Computed values

At the PET-MAD-S 1.6 (machine-learned potential) level, GeTl2S4 (space group C2/m, No. 12) shows a lowest q = 0 optical phonon frequency ν_opt (minus sign if imaginary) of -37.82 cm⁻¹.

At the DFT-r2SCAN level, ordered HgSe0.5Te0.5 (space group Pmmn, No. 59) shows a volumetric mass density of 9.682 g/cm^3, an avg. NN distance r_NN of 2.886 Å, a unit-cell edge length a of 4.152 Å, a b of 5.989 Å, a c lattice constant of 8.385 Å and a Hg-site bond length averaged over the 6 nearest neighbours of 2.966 Å.

Experiment gives unstrained C12H8O4S4 (C2221) a volume of 11.22 Å³/atom (293 K, diffraction). According to SevenNet-l3i5+D3(BJ) (machine-learned potential), C12H8O4S4 (space group C2221, No. 20) (-2.4% biaxial strain in the (001) plane) has an average volume per atom of 10.3 A^3/atom.

According to DFT-PBEsol, Ta5Ru (space group Cmmm, No. 65) has a DOS near E_F (about ±0.2 eV) of 0.751 states/eV per atom.

At the MGGAC level, La2FeHgO6 (space group R-3, No. 148) shows a total magnetic moment per atom of 0.40 Bohr magnetons per atom.

According to PBEsol+SOC, Fe6PtNi (space group P4/mmm, No. 123) (P4/mmm order with 33% unlike pairs) (remark: doubtful: the cells may differ in a second way, such as a distortion that only some of them made, so their differences needn't come from the stated change) has an energy difference ΔE with respect to the Fm-3m ordered configuration of -15.23 meV per atom.

At the PET-OMat-S (machine-learned potential) level, Fe5CoPd2Ni2 (space group P4/mmm, No. 123) (+2% biaxial strain in the (001) plane, other dimensions held) shows an E(ε) − E(0) of 9.073 meV per atom and an average in-plane stress (tensile positive) of 5.926 GPa.

At the PET-OMat-S (machine-learned potential) level, Mo4AlGeC2 (space group P-6m2, No. 187) shows a stiffness matrix element C44 of 109.1 GPa, a VRH Poisson's ratio of 0.315, an aggregate compressional wave velocity V_P of 6.210 km s⁻¹, a transverse sound velocity v_t of the polycrystalline aggregate of 3.227 km s⁻¹ and an elastic-constant Debye temperature T_D of 452.7 K.

At the DFT-PBEsol level, Ag2CdGeS3Te (space group Pc) shows a ΔE_f of -0.27 eV per atom.

According to mBEEF, ScRuC2 (space group P4/nmm, No. 129) (on the lattice of ScFeC2) has a DOS near E_F (about ±0.2 eV) of 0.391 states/eV per atom.

At the HSE06+D3(BJ) level, V3Te4Se2 (space group P3m1, No. 156) shows a computed bandgap energy of 0.00 eV.

At the DFT-HSE06 level, InAl3As2P2 (space group P3m1, No. 156) shows a computed bandgap energy of 2.25 eV.

At the MACE-MPA-0 (machine-learned potential) level, Ag2HgSiS4 (space group Pmn21, No. 31) (-1.5% biaxial strain in the (001) plane) shows an E(ε) − E(0) of 2.555 meV per atom and an average in-plane stress (tensile positive) of -1.178 GPa.

At the PBEsol+SOC level, UPtGa5 (space group P4/mmm, No. 123) (remark: not the ground state; doubtful) shows a total magnetic moment per atom of 0.09 Bohr magnetons per atom.

According to PET-OMAD-S (machine-learned potential), MgYAu2 (space group Amm2) has a ΔE_f of -0.70 eV per atom.

At the vdW-DF-C09 level, C18H14N2S4 (space group P21/c, No. 14) (+1% biaxial strain in the (100) plane, other dimensions held) (remark: doubtful) shows an electron effective mass m* of 4.02 m0.

According to MACE-MPA-0 (machine-learned potential), Ti3AuIn2 (space group P4/mmm, No. 123) has an average volume per atom of 18.5 A^3/atom.

At the r2SCAN+SOC level, Sc2PtCu2 (space group I4/mmm) (-0.8% uniaxial strain along [110]) shows a DOS near E_F (about ±0.2 eV) of 0.358 states/eV per atom.

At the DFT-PBEsol level, TaNi6Ge (space group P4/mmm, No. 123) shows a ΔE_f of -0.35 eV per atom.

According to PBEsol+DMFT, MgMn2Zn3S2Se4 (space group Cm) has a computed bandgap energy of 2.08 eV.

According to PET-OMat-S+D3(BJ) (machine-learned potential), LaSc6InN8 (space group C2/m, No. 12) has a ΔE_f of -1.65 eV per atom.

At the DFT-r2SCAN level, Ga4NAs2P (space group R3m, No. 160) shows a ΔE_f of -0.29 eV per atom.

At the DFT-r2SCAN level, Hf2IrPtCu2Al2 (space group Fmm2) shows a computed bandgap energy of 0.00 eV.

At the MACE-MPA-0 (machine-learned potential) level, HfPdMnGa (space group F-43m) shows an aggregate compressional wave velocity V_P of 3.645 km s⁻¹, a transverse sound velocity v_t of the polycrystalline aggregate of 1.465 km s⁻¹ and an elastic-constant Debye temperature T_D of 197.1 K.